| compound | space group | system | theory | remark | calculated band gap [eV] | expt. |
|---|---|---|---|---|---|---|
| Y4ScInN6 | P-6m2 | - | DFT (PBEsol) | - | 0.9 | - |
| PtRh | P4/mmm | - | optB88-vdW | - | 0.0 | - |
| SnTi2PbO6 | P4/mmm | - | HSE06 hybrid DFT | - | 2.3 | - |
| Li4NH | I41/a | (100) biaxial strain, ε = +2% | PBE0@PBE | - | 3.7 | - |
| WPO5 | P4/nmm | - | vdW-DF-cx | - | 0.0 | - |
| SnGeSi2O8 | Imm2 | pressurized to 5 GPa | HSE06@PBE | - | 4.7 | - |
| PtSnVSe6 | P3m1 | (0001) biaxial strain, ε = +1% | DFT (PBEsol) | - | 0.0 | - |
| SnSe | - | nanosheet, -0.75% equibiaxial in-plane strain | DFT (PBE) | - | 0.7 | - |
| RbCsCl8 | Pc | (100) biaxial strain, ε = +1.5% | HSE06@PBE | - | 3.9 | - |
| Zr3N2O3 | Cmcm | - | PBE0 | - | 4.9 | - |
| Sn2Ge2SeTe3 | Cm | -1.6% axial strain in the [001] direction | HSE06@PBE | doubtful: the k-points may have missed a band edge, or a crossing of bands | 0.7 | - |
| NiCoFe2 | P4/mmm | -2.25% axial strain along [100] at fixed cross-section | DFT (PBEsol) | - | 0.0 | - |
| Ti2SrBaO6 | Amm2 | (001) biaxial strain, ε = -1.2% | DFT (PBE) | - | 2.0 | Ti2SrBaO6 (alloy, Pm-3m): band gap 3.46 eV (film, optical absorption edge) |
| AlB3Sb4 | P-43m | +4.5% shear strain between [001] and [110] | GW (G₀W₀@PBEsol) | doubtful: the step to a band edge, which was taken from another method's bands, may not hold here | 0.0 | - |
| W2NbCN2 | P-6m2 | (0001) biaxial strain, ε = -2.4% | SCAN | - | 0.0 | - |
| Cd5SeTe4 | I-4 | - | HSE06@PBE | - | 1.4 | Cd5SeTe4 (alloy, F-43m): band gap 1.43 eV (photoluminescence) |
| cubic Laves phase Ir2La | - | - | DFT (PBE) | - | 0.0 | band gap 0 eV (a metal, no gap) |
| Ge2CO6 | C222 | lattice fixed to that of Si2CO6 | DFT (PBE) | - | 4.2 | - |
| CSi3O8 | Cmmm | - | GW (G₀W₀@PBE) | - | 4.1 | - |
| TaW3S4Se4 | P-6m2 | lattice fixed to that of W3VS4Se4 | PBE+D3(BJ) | - | 0.0 | - |
| LuGa2AlO6 | Cm | - | HSE06@PBE | doubtful: the pseudopotential, basis or grid may have caused an error | 4.7 | - |
| TiPbCaSrO6 | I-4 | - | HSE06 hybrid DFT | - | 3.2 | - |
| HfSnS3Se | P3m1 | - | HSE06 hybrid DFT | - | 1.3 | - |
| ZnGeN2 | R3m | +2% uniaxial strain along [0001], other dimensions held | DFT (PBEsol) | - | 0.0 | unstrained ZnGeN2 (Pna21): band gap 3.2 eV (powder, diffuse reflectance at room temperature) |
| InTe | R3m | (0001) biaxial strain, ε = +2.4% | HSE06@PBE | doubtful: the step to a band edge, which was taken from another method's bands, may not hold here | 0.0 | unstrained InTe (tetragonal TlSe-type, I4/mcm): band gap 0.4 eV (77 K, scanning tunnelling spectroscopy) |
| AlGaN2 | Cm | - | DFT (PBEsol) | - | 2.9 | - |
| rock-salt CsBr | Fm-3m | - | GW (G₀W₀@PBE) | - | 6.7 | CsBr (Pm-3m): band gap 7.3 eV |
| ZrHfS4 | - | nanosheet, +6% equibiaxial in-plane strain | MS2 | - | 1.9 | - |
| Al8Se5S3 | Pm | - | optB88-vdW | - | 1.3 | - |
| HgCd2Te3 | P3m1 | shear strain of +1.5% between the [1-100] and [11-20] directions | PBE0 | - | 1.4 | - |
| SnO2 | P42/nmc | lattice fixed to that of ZrO2 | r²SCAN0 | - | 3.7 | unstrained SnO2 (P42/mnm): band gap 3.6 eV (bulk) |
| TiWNb2O8 | Pmmm | - | DFT (PBE) | - | 0.0 | - |